Computed values

| crystal | symmetry | method | E_f [eV atom⁻¹] | lab value |
|---|---|---|---|---|
| LiMg₆Zn₂ScO₁₀ | No. 12 | DFT (r2SCAN) | -2.73 | - |
| Sr₂SiSe₄ | No. 11 | r2SCAN+rVV10 | -1.62 | - |
| NaBH₃ | No. 166 | DFT (r2SCAN) | -0.35 | - |
| ordered Na₀.₅Li₀.₅BaH₃ | No. 225 | DFT (r2SCAN) | -0.55 | - |
| Sr₂BeSi₂O₇ | No. 113 | DFT (r2SCAN) | -3.22 | - |
| AcAlN₂ | No. 64 | r2SCAN+rVV10 | -1.50 | - |
| Na₂Eu₂Ir | No. 164 | r2SCAN+rVV10 | -0.11 | - |
| Re5Al4Si6 | I4 | DFT (r2SCAN) | -0.45 | - |
| LaCoGe | No. 62 | DFT (r2SCAN) | -0.53 | - |
| Sm₂NiBi₄ | No. 115 | DFT (r2SCAN) | -0.66 | - |
| AlOCl | Pmmn | r2SCAN+rVV10 | -2.70 | formation enthalpy = -794.8 kJ/mol (powder, 298 K, solution calorimetry) |
| ScPt₂B₂C | No. 139 | DFT (r2SCAN) | -0.53 | - |